First-principles data

formula & space group & functional & calculated energy gap [eV] & lab value \\
\hline
La2MoO6 & I-42m & r2SCAN meta-GGA & 3.97 & band gap = 3.65 eV (powder, absorption edge from reflection spectrum) \\